First-principles data

B2 AgSc
functional: optB86b-vdW
computed band gap: 0.00 eV

PtSiCSn in P3m1
functional: rVV10
computed band gap: 0.00 eV

GeSi2O6 in C222, -2.25% biaxial strain in the (001) plane
functional: r²SCAN
computed band gap: 5.24 eV

NbScO4 in P-4m2
functional: HSE06+D3(BJ)
computed band gap: 3.33 eV
experimental value: NbScO4 (P2/c): optical gap = 4.8 eV (from a fit with excitons, not a Tauc plot, at room temperature, by diffuse reflectance, on a powder)